Calculated properties

At the PBEsol + spin-orbit coupling level, Nb2MoSn (P42/mmc) shows a resistivity at room temperature with current parallel to a of 99 μΩ-cm and a c-axis resistivity at room temperature of 88 μΩ-cm.

According to PBEsol + spin-orbit coupling, CaBi$_2$ (Cmcm) has a resistivity at room temperature with current parallel to a of 43 μΩ-cm, a 300 K resistivity in the b direction of 140 μΩ-cm and a c-axis resistivity at room temperature of 46 μΩ-cm. Experimentally, CaBi2 (Cmcm) has a resistivity of 47.34 μΩ cm (single crystal, 300 K, PPMS).

At the r2SCAN level, CaCo2Si2 (I4/mmm) shows a resistivity at room temperature with current parallel to a of 14 μΩ-cm and a c-axis resistivity at room temperature of 8.4 μΩ-cm.

According to r2SCAN, Sc3AgGa5 (P-62m) has a resistivity at room temperature with current parallel to a of 72 μΩ-cm and a c-axis resistivity at room temperature of 62 μΩ-cm.

At the r2SCAN level, La$_3$NiPt$_2$In$_3$ (P-62m) shows a resistivity at room temperature with current parallel to a of 110 μΩ-cm and a c-axis resistivity at room temperature of 52 μΩ-cm.

According to PBEsol + spin-orbit coupling, 1T-nickel ditelluride (P-3m1) has a resistivity at room temperature with current parallel to a of 18 μΩ-cm and a c-axis resistivity at room temperature of 20 μΩ-cm.

At the PBEsol level, rhodium diselenide (Pnma) shows a resistivity at room temperature with current parallel to a of 130 μΩ-cm, a 300 K resistivity in the b direction of 94 μΩ-cm and a c-axis resistivity at room temperature of 94 μΩ-cm.

According to r2SCAN, LaCuGe$_2$ (Cmcm) has a resistivity at room temperature with current parallel to a of 28 μΩ-cm, a 300 K resistivity in the b direction of 70 μΩ-cm and a c-axis resistivity at room temperature of 30 μΩ-cm.

At the r2SCAN level, YCu2Si2 (I4/mmm) shows a resistivity at room temperature with current parallel to a of 10 μΩ-cm and a c-axis resistivity at room temperature of 9.6 μΩ-cm.

According to r2SCAN, ruthenium trioxide (P6$_3$22) has a resistivity at room temperature with current parallel to a of 58 μΩ-cm and a c-axis resistivity at room temperature of 23 μΩ-cm.

At the r2SCAN level, Ti$_2$P (P-62m) shows a resistivity at room temperature with current parallel to a of 130 μΩ-cm and a c-axis resistivity at room temperature of 200 μΩ-cm.

According to PBEsol, MnAu$_2$ (I4/mmm) has a resistivity at room temperature with current parallel to a of 3.9 μΩ-cm and a c-axis resistivity at room temperature of 4.0 μΩ-cm.

At the PBEsol level, MnAu (P4/mmm) shows a resistivity at room temperature with current parallel to a of 19 μΩ-cm and a c-axis resistivity at room temperature of 27 μΩ-cm.

According to r2SCAN, MgRh$_6$As$_4$ (P-6m2) has a resistivity at room temperature with current parallel to a of 79 μΩ-cm and a c-axis resistivity at room temperature of 76 μΩ-cm.

According to r2SCAN, HoNi2Si2 (I4/mmm) has a resistivity at room temperature with current parallel to a of 21 μΩ-cm and a c-axis resistivity at room temperature of 12 μΩ-cm.

At the r2SCAN level, EuGe2-type barium disilicide shows a resistivity at room temperature with current parallel to a of 28 μΩ-cm and a c-axis resistivity at room temperature of 48 μΩ-cm.

At the r2SCAN level, SrZn$_2$ (Imma) shows a resistivity at room temperature with current parallel to a of 43 μΩ-cm, a 300 K resistivity in the b direction of 52 μΩ-cm and a c-axis resistivity at room temperature of 48 μΩ-cm.

At the r2SCAN level, niobium arsenide (P-6m2) shows a resistivity at room temperature with current parallel to a of 40 μΩ-cm and a c-axis resistivity at room temperature of 15 μΩ-cm. As measured, NbAs (I41md) has a resistivity of 281 μΩ cm (polycrystal, 300 K, four-probe) and a resistivity of 35 μΩ cm (single crystal, 300 K, electrical transport).

According to PBEsol, triiron aluminide (Immm) has a resistivity at room temperature with current parallel to a of 22 μΩ-cm, a 300 K resistivity in the b direction of 25 μΩ-cm and a c-axis resistivity at room temperature of 28 μΩ-cm. Experimentally, Fe3Al (Fm-3m) has a resistivity of 80 μΩ cm.

According to r2SCAN, BaSn$_3$ (P6$_3$/mmc) has a resistivity at room temperature with current parallel to a of 110 μΩ-cm and a c-axis resistivity at room temperature of 19 μΩ-cm. Experimentally, BaSn3 (P63/mmc) has a resistivity of 200 μΩ cm (single crystal, 300 K, four-probe).

According to r2SCAN, Ta (P-421m) has a resistivity at room temperature with current parallel to a of 220 μΩ-cm and a c-axis resistivity at room temperature of 170 μΩ-cm. Experimentally, Ta (Im-3m) has a resistivity of 13.4 μΩ cm (293 K). Experimentally, Ta (bcc, Im-3m) has a resistivity of 12.4 μΩ cm (291 K).

At the PBEsol level, Fe$_5$B$_2$ (Cmmm) shows a resistivity at room temperature with current parallel to a of 15 μΩ-cm, a 300 K resistivity in the b direction of 20 μΩ-cm and a c-axis resistivity at room temperature of 16 μΩ-cm.

According to PBEsol + spin-orbit coupling, La$_2$PtAuAl$_6$ (P4mm) has a resistivity at room temperature with current parallel to a of 26 μΩ-cm and a c-axis resistivity at room temperature of 41 μΩ-cm.

According to PBEsol + spin-orbit coupling, NiAs-type nickel antimonide has a resistivity at room temperature with current parallel to a of 8.2 μΩ-cm and a c-axis resistivity at room temperature of 11 μΩ-cm.

At the r2SCAN level, MgAl$_2$ (I4$_1$/amd) shows a resistivity at room temperature with current parallel to a of 5.5 μΩ-cm and a c-axis resistivity at room temperature of 6.5 μΩ-cm.

At the r2SCAN level, InTi$_4$N$_2$S (P-6m2) shows a resistivity at room temperature with current parallel to a of 28 μΩ-cm and a c-axis resistivity at room temperature of 55 μΩ-cm.

According to r2SCAN, MnP-type palladium monosilicide has a resistivity at room temperature with current parallel to a of 12 μΩ-cm, a 300 K resistivity in the b direction of 17 μΩ-cm and a c-axis resistivity at room temperature of 16 μΩ-cm. In the lab, PdSi (Pnma) shows a resistivity of 20 μΩ cm.

At the r2SCAN level, Cu$_3$Al (P6$_3$/mmc) shows a resistivity at room temperature with current parallel to a of 5.0 μΩ-cm and a c-axis resistivity at room temperature of 3.4 μΩ-cm.

At the PBEsol level, Ni3Pt4Al (I4/mmm) shows a resistivity at room temperature with current parallel to a of 14 μΩ-cm and a c-axis resistivity at room temperature of 30 μΩ-cm.

At the r2SCAN level, permingeatite (Cu$_3$SbSe$_4$) shows a resistivity at room temperature with current parallel to a of 67 μΩ-cm and a c-axis resistivity at room temperature of 100 μΩ-cm.

According to r2SCAN, LaRhGe3 (I4mm) has a resistivity at room temperature with current parallel to a of 26 μΩ-cm and a c-axis resistivity at room temperature of 23 μΩ-cm.

According to PBEsol + spin-orbit coupling, LaPt$_2$Zn$_2$ (I4/mmm) has a resistivity at room temperature with current parallel to a of 23 μΩ-cm and a c-axis resistivity at room temperature of 30 μΩ-cm.